- hübnerite (MnWO4): PBE0 formation enthalpy -2.17 eV per atom; vs experiment: formation enthalpy -1305 kJ/mol (monoclinic, 298 K)
- perovskite SnBaO$_3$: vdW-DF3-opt2 formation enthalpy -2.42 eV per atom
- rock-salt AgCl: rVV10 formation enthalpy -0.60 eV per atom; vs experiment: formation enthalpy -127.1 kJ/mol, or -0.6587 eV/atom (chlorargyrite, 298.15 K)
- η-Ni$_2$Ti$_4$O: vdW-DF2 formation enthalpy -1.11 eV per atom
- Ti$_6$Na$_2$O$_{13}$ (space group C2/m): revPBE formation enthalpy -2.76 eV per atom; vs experiment: formation enthalpy -6320 kJ/mol (powder, 298.15 K, hydrofluoric acid solution calorimetry)
- α-PbAlO$_4$B: rVV10 formation enthalpy -2.48 eV per atom
- InCsTe$_2$ (space group C2/c): rev-vdW-DF2 formation enthalpy -0.73 eV per atom
- GaN: PBE formation enthalpy -0.44 eV per atom; vs experiment: formation enthalpy -0.54 eV/atom